Formula; Space group; Case; Theory; Volume per atom [A^3/atom]; measured
tetragonal cobalt(II) metaphosphate; P4_2/mnm; -; DFT (PBEsol); 8.1; CoP2O6 (C2/c): volume 11.84 Å³/atom (diffraction)
Bi2SbS3; P3m1; -; DFT-LDA; 25.2; -
cubic NbZrF6; Fm-3m; -; DFT-LDA; 16.8; -
monoclinic NiPdCo6; Pm; biaxial ε_∥ = -3%, (001) plane; DFT (PBEsol); 10.5; -
trigonal GaBiAu2O4; P-3m1; -; MACE-MPA-0 (machine-learned potential); 15.5; -
trigonal Ta2ZrC3; P-3m1; -; DFT (PBE); 11.7; -
monoclinic SnGe2Si3N8; Pm; -; r2SCAN meta-GGA; 12.0; -
monoclinic HfSi5N8; Pm; biaxial ε_∥ = +2.4%, (001) plane; DFT (PBEsol); 11.8; -
4H-carborundum; -; biaxial ε_∥ = -1.5%, (0001) plane; GFN1-xTB (tight binding); 11.0; unstrained SiC (24-layer polytype, R3m): volume 10.37 Å³/atom (diffraction)
Cu2In3Sn; Amm2; at 1.5 GPa; PET-MAD-S 1.6 (machine-learned potential); 20.1; -
monoclinic TiSnS4; P2/m; -; PBE+D3(BJ); 20.5; -
AgCu2Co; P-6m2; -; PET-OMat-S (machine-learned potential); 13.3; -
Co4GeSi3; R3; +1% biaxial strain in the (0001) plane; PET-OMAD-S (machine-learned potential); 11.0; -
CaCoSi2O6; C2/c; +2% uniaxial strain along [010]; MACE-MPA-0 (machine-learned potential); 11.7; unstrained CaCoSi2O6 (C2/c): volume 11.09 Å³/atom (diffraction)
tetragonal AuHf2; I4/mmm; biaxial ε_∥ = +4.5%, (001) plane; PET-OMat-S (machine-learned potential); 21.0; unstrained AuHf2 (I4/mmm): volume 20.19 Å³/atom (diffraction)
chalcopyrite ZnGeP2; I-42d; -; r2SCAN meta-GGA; 19.9; volume 20.05 Å³/atom (diffraction)